Simulation summary

## ordered Sn0.2Si0.8C in I-4m2, no. 119, +0.75% biaxial strain in the (100) plane
GFN1-xTB (tight binding) results
electron effective mass m*: 0.45 m_e

## Sr4Bi2PN in Amm2, no. 38
PBEsol results
remark: doubtful
density of states within about 0.2 eV of the Fermi energy: 0.308 states/eV per atom

## LaY3O6 in Pm, no. 6
MACE-MPA-0 (machine-learned potential) results
ΔHf: -3.62 eV atom⁻¹

## ordered AlP0.8As0.2 in I-4, no. 82, -3% biaxial strain in the (001) plane
PET-OMAD-S (machine-learned potential) results
ΔE vs. the undeformed cell: 13.91 meV/atom
average in-plane stress (tensile positive): -3.702 GPa

## CoSbO3 in P4mm, no. 99, +1.6% biaxial strain in the (001) plane
rev-vdW-DF2 results
εzz (z normal to the (001) plane): -1.493 %

## PdS2 in Pbca, no. 61, +2% biaxial strain in the (001) plane
PBE+D3(BJ) results
maximum distance from Pd to its first-shell neighbors: 2.380 Å
εzz (z normal to the (001) plane): -6.037 %

## Sn2S3Se in P3m1, +1% biaxial strain in the (0001) plane
PBEsol+D3(BJ) results
calculated minimum vertical band gap: 1.057 eV

## Ta2O5 in I4/mmm, no. 139
SevenNet-0 (machine-learned potential) results
average volume per atom: 19.3 A^3/atom
experiment: Ta2O5 (Pmmm): volume = 12.73 Å³/atom (diffraction)

## NbW2Mo in Cmm2, no. 35, -1% biaxial strain in the (010) plane
PBEsol results
maximum distance from W to its first-shell neighbors: 3.214 Å
εzz (z normal to the (010) plane): 0.920 %

## příbramite (CuSbSe2) in Pnma, no. 62
PBE results
maximum distance from Cu to its first-shell neighbors: 2.451 Å

## fluorite-type Al2Cu in Fm-3m, no. 225
PBEsol results
remark: without LO-TO splitting
highest phonon wavenumber at q = 0 (without LO–TO splitting): 288 cm⁻¹

## ZnGeN2 in R3m, no. 160
PBE+D3(BJ) results
average volume per atom: 11.8 A^3/atom
experiment: ZnGeN2 (Pna21): volume = 11.40 Å³/atom (diffraction)

## CuFeGe2O6 in C222, no. 21
r2SCAN results
calculated gap between occupied and unoccupied bands at the sampled k-points (may overestimate the band gap, reported as 0 below 0.1 eV): 0.66 eV

## TiSiO4 in F-43m, no. 216
r2SCAN results
electron effective mass m*: 3.87 m_e

## Zn4CrGaO7 in P63/mmc, no. 194
PBE+U results
lattice parameter along the a axis: 3.251 Å
unit-cell edge length c: 33.27 Å

## ordered PtSe1.5Te0.5 in P3m1, no. 156
LDA results
density of states within about 0.2 eV of the Fermi energy: 0.556 states/eV per atom

## GeBiSbTe4 in R3m, -1% biaxial strain in the (0001) plane
LDA results
calculated minimum vertical band gap: 0.370 eV
experiment: unstrained GeBiSbTe4 (trigonal, R-3m): band gap = 0.2 eV

## tausonite (SrTiO3)
GW (G₀W₀@LDA) results
calculated minimum vertical band gap: 3.728 eV
experiment: smallest direct gap = 3.75 eV (cubic perovskite)

## CdS in P63mc, no. 186
PBE+U results
calculated minimum vertical band gap: 1.185 eV
experiment: CdS (sphalerite, F-43m): band gap = 2.42 eV (298 K)

## MnP-type NiGe
PBEsol results
remark: doubtful: it includes the strain energy of another functional's geometry
ΔHf: -0.37 eV atom⁻¹

## ordered Ta0.5Nb0.5RuCo in Imm2, no. 44
PBEsol results
average volume per atom: 13.7 A^3/atom

## Se2S in C2, no. 5, -3% biaxial strain in the (001) plane, other dimensions held
PBE+D3(BJ) results
remark: doubtful
low-frequency dielectric constant: 19.9

## ZrWSi2 in Pmmm, no. 47, at 9 GPa
PBE results
density of states within about 0.2 eV of the Fermi energy: 0.543 states/eV per atom
mean Fermi speed: 5.535 10⁵ m/s

## K2CuAsCl6 in Fm-3m
SevenNet-l3i5 (machine-learned potential) results
bulk elastic modulus: 32 GPa

## Ag in R-3m, no. 166, at 8 GPa
LDA results
density of states within about 0.2 eV of the Fermi energy: 0.273 states/eV per atom
mean Fermi speed: 12.98 10⁵ m/s

## Li2SeO in P-6m2, no. 187
revPBE+D3(BJ) results
density of states within about 0.2 eV of the Fermi energy: 0.141 states/eV per atom

## PbBPF10 in P-62m, no. 189
PBE results
electron effective mass m*: 1.25 m_e

## ordered Ge0.5Si0.5O2 in C2221, no. 20, -1% uniaxial strain along [001]
PET-OMat-S (machine-learned potential) results
ΔE vs. the undeformed cell: 0.203 meV/atom
uniaxial tensile stress (negative in compression): -0.409 GPa

## Nb3Ti2Ge3 in P63/mcm, no. 193
PBE results
density of states within about 0.4 eV of the Fermi energy: 0.879 states/eV per atom

## ordered Si0.5Ge0.5 in P3m1, no. 156, +0.8% biaxial strain in the (0001) plane
GW (G₀W₀@PBE) results
remark: doubtful: the step to a band edge, which was taken from another method's bands, may not hold here
calculated band gap: 0.81 eV
experiment: Si0.5Ge0.5 (alloy, amorphous): optical gap = 1.43 eV (film, hydrogenated a-Si,Ge:H, about 50 at.% Ge, magnetron sputtered, Tauc plot)

## MnFeCo6 in Fm-3m, no. 225
PBE results
ρ: 8.670 g/cm³
average nearest-neighbor distance: 2.505 Å
lattice parameter along the a axis: 7.086 Å
average of the 12 shortest interatomic distances from the Co site: 2.505 Å

## 3R-MoS2, +1.2% uniaxial strain along [11-20]
GFN1-xTB (tight binding) results
remark: doubtful: it relaxed to a cell whose proportions differ from the given one's by over 8%
calculated minimum vertical band gap: 1.327 eV